{"compound": "Y4As2S3", "space_group": "P-6m2", "method": "MACE-MPA-0+D3(BJ) (machine-learned potential)", "energy of formation [eV per atom]": -1.63}
{"compound": "calcite-type indium borate", "space_group": "R-3c", "method": "DFT-PBEsol", "remark": "without LO-TO splitting", "top optical phonon [cm⁻¹]": 1222}
{"compound": "KTiOSe", "space_group": "Pmm2", "method": "DFT-PBEsol", "net moment [μB per atom]": 0.25}
{"compound": "KYZr2O6", "space_group": "P4/mmm", "method": "TPSS", "mean electron mass [electron masses]": 0.52}
{"compound": "Ca2BiNbO6", "space_group": "Amm2", "method": "DFT-PBEsol", "volume [Å³ per atom]": 20.9}
{"compound": "PdNi6", "space_group": "R-3", "system": "+2.25% shear strain between [1-100] and [0001]", "method": "DFT-PBE", "net moment [μB per atom]": 0.61}
{"compound": "dolomite (CaMgC2O6)", "system": "-3.6% biaxial strain in the (0001) plane, other dimensions held", "method": "PET-OMAD-S (machine-learned potential)", "energy relative to the unstrained cell [meV/atom]": 25.26, "mean in-plane stress, positive in tension [GPa]": -11.53}
{"compound": "AuAgHg2", "space_group": "Pmm2", "method": "DFT-r2SCAN", "density of states at the Fermi level [states/eV per atom]": 0.315, "mean Fermi velocity [10⁵ m/s]": 11.91}
{"compound": "ordered Sc0.8In0.2N", "space_group": "Immm", "method": "SevenNet-0 (machine-learned potential)", "energy of formation [eV per atom]": -1.52}
{"compound": "Mn2TiSnO6", "space_group": "R3", "system": "on the lattice of Mn2ZrSnO6", "method": "PBE+U", "largest spin moment on one atom [μB]": 4.508}
{"compound": "SnSiO4", "space_group": "F-43m", "method": "DFT-PBE", "remark": "doubtful", "hole mass (harmonic mean over directions) [m_e]": 2.584}
{"compound": "ZnGeN2 (zinc germanium nitride)", "space_group": "R3m", "system": "at 10 GPa", "method": "PET-OMat-S (machine-learned potential)", "volume [Å³ per atom]": 11.2, "measured": "ZnGeN2 (Pna21) at ambient pressure: volume = 11.40 Å³/atom (diffraction)"}
{"compound": "Sr2AlNbO6 (strontium aluminum niobate)", "space_group": "P4/mmm", "system": "-1.6% biaxial strain in the (001) plane", "method": "DFT (LDA)", "energy relative to the unstrained cell [meV/atom]": 8.433, "mean in-plane stress, positive in tension [GPa]": -7.319}
{"compound": "AlNbO2Se2", "space_group": "Cmmm", "method": "DFT-PBEsol", "volume [Å³ per atom]": 15.2}
{"compound": "Ga3PO7", "space_group": "R3m", "method": "DFT-PBEsol", "lowest optical phonon at the zone centre (negative if imaginary) [cm⁻¹]": 63.81}
{"compound": "AsSbSeTe2", "system": "freestanding sheet", "method": "optB88-vdW", "ionization potential [eV]": 5.16}